{"compound": "Ga3AlSb2As2", "space_group": "Cm", "method": "SevenNet-0 (machine-learned potential)", "shear modulus (Hill average) [GPa]": 19.02, "Young's modulus (Hill average) [GPa]": 50.23, "Poisson's ratio (Hill average)": 0.321, "Vickers hardness (empirical estimate) [GPa]": 2.872, "longitudinal speed of sound in a polycrystal [km/s]": 3.831, "transverse speed of sound in a polycrystal [km/s]": 1.968}
{"compound": "B2 NiGa", "space_group": "#221", "method": "MACE-MPA-0 (machine-learned potential)", "shear modulus (Hill average) [GPa]": 35.33, "Young's modulus (Hill average) [GPa]": 98.48, "elastic constant C11 [GPa]": 168.4, "elastic constant C12 [GPa]": 147.4, "elastic constant C44 [GPa]": 74.63, "Poisson's ratio (Hill average)": 0.394}
{"compound": "SrScC4", "space_group": "#12", "method": "PET-OMat-S (machine-learned potential)", "shear modulus (Hill average) [GPa]": 33.98, "Young's modulus (Hill average) [GPa]": 89.26}
{"compound": "LiRuN", "space_group": "#186", "method": "DFT-PBE", "shear modulus (Hill average) [GPa]": 31.92, "Young's modulus (Hill average) [GPa]": 86.61, "elastic constant C11 [GPa]": 259.8, "elastic constant C12 [GPa]": 194.6, "elastic constant C13 [GPa]": 36.07}
{"compound": "Rb3GaP2", "space_group": "#15", "method": "PET-OMat-S (machine-learned potential)", "shear modulus (Hill average) [GPa]": 4.14, "Young's modulus (Hill average) [GPa]": 11.09, "Poisson's ratio (Hill average)": 0.339, "longitudinal speed of sound in a polycrystal [km/s]": 2.591, "transverse speed of sound in a polycrystal [km/s]": 1.278, "elastic Debye temperature [K]": 122.5}
{"compound": "cadmium telluride (CdTe)", "method": "DFT (LDA)", "shear modulus (Hill average) [GPa]": 15.82, "Young's modulus (Hill average) [GPa]": 42.69, "elastic constant C11 [GPa]": 59.78, "elastic constant C12 [GPa]": 40.78, "elastic constant C44 [GPa]": 22.27, "measured": "shear modulus = 14 GPa (polycrystal, 298 K), Young's modulus = 37.3 GPa, C11 = 53.3 GPa (single crystal, 293 K, ultrasonic), C12 = 37.4 GPa (293 K), C44 = 20.2 GPa (300 K)"}
{"compound": "Pb3GeSe4", "space_group": "#123", "method": "DFT (LDA)", "shear modulus (Hill average) [GPa]": 35.71, "Young's modulus (Hill average) [GPa]": 89.61, "elastic constant C11 [GPa]": 108.9, "elastic constant C12 [GPa]": 66.03, "elastic constant C13 [GPa]": 10.95, "elastic constant C33 [GPa]": 154.2}
{"compound": "Sc2YN3", "space_group": "#139", "method": "DFT-PBE", "shear modulus (Hill average) [GPa]": 135.9, "Young's modulus (Hill average) [GPa]": 324.8, "elastic constant C11 [GPa]": 361.6, "elastic constant C12 [GPa]": 76.47, "elastic constant C13 [GPa]": 92.22, "elastic constant C33 [GPa]": 351.6}
{"compound": "Ir2Co3Al5", "space_group": "#187", "method": "PET-OMat-S (machine-learned potential)", "shear modulus (Hill average) [GPa]": 38.24, "Young's modulus (Hill average) [GPa]": 103.4, "elastic constant C11 [GPa]": 246.2, "elastic constant C12 [GPa]": 98.60, "elastic constant C13 [GPa]": 64.25, "elastic constant C33 [GPa]": 148.0}
{"compound": "ZrAg", "space_group": "#166", "method": "MEAM (force field)", "shear modulus (Hill average) [GPa]": 33.84, "Young's modulus (Hill average) [GPa]": 90.76, "energy relative to the P4/nmm structure [meV/atom]": 59.47, "Poisson's ratio (Hill average)": 0.341, "longitudinal speed of sound in a polycrystal [km/s]": 4.154, "transverse speed of sound in a polycrystal [km/s]": 2.041}
{"compound": "ferroelectric lithium niobate", "space_group": "#161", "method": "DFT-PBEsol", "shear modulus (Hill average) [GPa]": 66.79, "Young's modulus (Hill average) [GPa]": 168.1, "elastic constant C11 [GPa]": 201.9, "elastic constant C12 [GPa]": 61.36, "elastic constant C13 [GPa]": 70.98, "elastic constant C33 [GPa]": 236.4, "measured": "shear modulus = 68 GPa, Young's modulus = 170 GPa, C11 = 203 GPa (single crystal, constant field), C12 = 55.6 GPa (single crystal, congruent composition), C13 = 75 GPa (trigonal, single crystal, 293 K, ultrasonic), C33 = 234.6 GPa (296 K, ultrasonic velocities)"}
{"compound": "zinc blende cadmium sulfide", "space_group": "#216", "method": "r²SCAN+rVV10", "shear modulus (Hill average) [GPa]": 15.88, "Young's modulus (Hill average) [GPa]": 43.96, "elastic constant C11 [GPa]": 74.41, "elastic constant C12 [GPa]": 57.71, "elastic constant C44 [GPa]": 24.39, "measured": "CdS (P63mc): Young's modulus = 42 GPa; CdS (hexagonal, P63mc): shear modulus = 15 GPa (polycrystal, 293 K)"}
{"compound": "Mo6PtAl", "space_group": "Pm-3", "method": "EAM (force field)", "shear modulus (Hill average) [GPa]": 103.4, "Young's modulus (Hill average) [GPa]": 269.9, "elastic constant C11 [GPa]": 407.0, "elastic constant C12 [GPa]": 143.3, "elastic constant C44 [GPa]": 87.79}
{"compound": "barium titanate (BaTiO3)", "space_group": "#63", "system": "at 4 GPa", "method": "DFT-r2SCAN", "shear modulus (Hill average) [GPa]": 93.89, "Young's modulus (Hill average) [GPa]": 238.8, "enthalpy relative to the Pm-3m structure [meV/atom]": 244.8, "measured": "BaTiO3 (P4mm) at ambient pressure: shear modulus = 37 GPa (298 K), Young's modulus = 110 GPa (ceramic, poled)"}
{"compound": "Ni6GaBi", "space_group": "Pmm2", "method": "PET-OMat-S (machine-learned potential)", "shear modulus (Hill average) [GPa]": 41.49, "Young's modulus (Hill average) [GPa]": 114.4}
{"compound": "WMoN2", "space_group": "P-3m1", "method": "SevenNet-0 (machine-learned potential)", "shear modulus (Hill average) [GPa]": 128.5, "Young's modulus (Hill average) [GPa]": 347.8, "elastic constant C11 [GPa]": 569.2, "elastic constant C12 [GPa]": 363.9, "elastic constant C13 [GPa]": 216.9, "elastic constant C33 [GPa]": 838.4}